Calculated properties

Calculations on WMoGe₂Si₂ (Cm) (under biaxial strain of +1% in the (001) plane) with PET-OMat-S (machine-learned potential) yield an average volume per atom of 15 Å^3/atom.
Calculations on Zn₃InScO₆ (R3m) with DFT-PBEsol yield a CBM effective mass of 0.22 m_0.
With DFT (LDA), we obtain for fcc titanium a density of states within about 0.2 eV of the Fermi energy of 1.587 states/eV per atom, a Fermi-surface average of vF of 3.770 10⁵ m/s, a Hill shear modulus of 33.44 GPa, an E_VRH of 91.89 GPa, an elastic stiffness constant C11 of 141.2 GPa and an elastic stiffness constant C12 of 111.8 GPa. Experiment gives Ti (P63/mmc) a Young's modulus of 116 GPa (ultrasonic pulse-echo). Experiment gives Ti (α (hcp), P63/mmc) a shear modulus of 44 GPa (293 K).
With LDA+U, we obtain for MnSnO₄ (Cmmm) (remark: without LO-TO splitting) a highest-frequency Γ mode without LO–TO splitting of 781 cm^-1.
Calculations on PbMg₃S₂Se₂ (Cmmm) with r2SCAN+D3(BJ) yield a formation energy of -1.3 eV atom⁻¹.
With HSE06@PBE, we obtain for BaSrZr₂O₆ (Imm2) (-3% equibiaxial strain in (010), other strain components zero) a computed energy band gap of 5.6 eV.
Calculations on Li₂CdSiO₄ (C2/m) (under biaxial strain of -2.4% in the (001) plane) with DFT-PBEsol yield a hole effective mass mh* harmonically averaged over directions of 1.216 m_0, an elastic strain energy of 9.206 meV atom⁻¹ and an average of the two in-plane principal stresses (tension taken as positive) of -6.265 GPa.
With HSE03, we obtain for germania (GeO₂) (P6₄22) a computed energy band gap of 5.0 eV. In the lab, GeO2 (rutile, P42/mnm) shows a band gap of 4.68 eV (10 K, optical absorption).
With DFT-PBE, we obtain for NaAg₄Sb₂ (R-3m) an average volume per atom of 23 Å^3/atom.
Calculations on MgCuSn (F-43m) with DFT-PBE (remark: without LO-TO splitting) yield a highest-frequency Γ mode without LO–TO splitting of 216 cm^-1.
With PET-OMat-S (machine-learned potential), we obtain for calcite-type aluminum orthoborate (under biaxial strain of +1.5% in the (0001) plane) an elastic strain energy of 6.699 meV atom⁻¹ and an average of the two in-plane principal stresses (tension taken as positive) of 8.707 GPa.
Calculations on Sr₂CaTi₃O₉ (Cmmm) with DFT (LDA) yield a hole effective mass mh* harmonically averaged over directions of 1.093 m_0.